Calculated properties

- 2H-WSe2 in P63/mmc, -1% biaxial strain in the (0001) plane: SevenNet-l3i5+D3(BJ) (machine-learned potential) V/N 19.7 A^3/atom [experiment: unstrained WSe2 (P63/mmc): volume = 20.15 Å³/atom (diffraction)]
- Li2VO3 in Cc, spins alternating (001) planes: r2SCAN magnetic moment 0.00 μ_B/atom
- Ti2Nb3VN6 in P3m1: SevenNet-l3i5 (machine-learned potential) enthalpy of formation -1.20 eV atom⁻¹
- Na1 Sb2 Se4 Tl1 in #12, -1% uniaxial strain along [001]: HSE06@PBE calculated E_gap 0.63 eV
- tantalum monoarsenide (TaAs) in #109: r2SCAN V/N 17.4 A^3/atom
- Cd1 Mn1 Se2 in #166, -2.4% biaxial strain in the (0001) plane: PBEsol density of states N(E) averaged over approximately EF ± 0.4 eV 0.280 states/eV per atom, largest atomic spin magnetic moment 4.109 μB, E_strain 7.173 meV per atom, avg. in-plane stress (+ = tension) -2.284 GPa
- protoenstatite (magnesium metasilicate): MACE-MPA-0 (machine-learned potential) V/N 11.2 A^3/atom [experiment: volume = 11.19 Å³/atom (diffraction)]
- C5 Cr2 Hf2 Nb1 in #160, spins ferromagnetic: PBE a-axis lattice constant 3.167 Å, c lattice constant 36.97 Å, calculated density 9.527 g cm⁻³, mean nearest-neighbour distance 2.182 Å
- As2 Pd2 Sr1 in #139, +2% biaxial strain in the (001) plane: r2SCAN out-of-plane strain normal to (001) -1.972 %
- copper(II) oxide (CuO) in #225: PBE density of states N(E) averaged over approximately EF ± 0.2 eV 0.761 states/eV per atom, average vF 4.533 10⁵ m/s, Voigt–Reuss–Hill shear modulus 34.42 GPa, Young's modulus E in the Hill approximation 97.03 GPa, single-crystal elastic constant C11 205.4 GPa, single-crystal elastic constant C12 164.9 GPa [experiment: CuO (C2/c): shear modulus = 47 GPa (polycrystal, measured elastic data extrapolated to full density), Young's modulus = 125 GPa (polycrystal, measured elastic data extrapolated to full density)]
- Sc2GaAl3N6 in P3m1: PW91 V/N 9.8 A^3/atom
- Fe1 O6 Sn1 Sr2 in #225: LDA density of states N(E) averaged over approximately EF ± 0.2 eV 0.206 states/eV per atom, spin polarization P close to the Fermi level 52.70 %, largest atomic spin magnetic moment 3.242 μB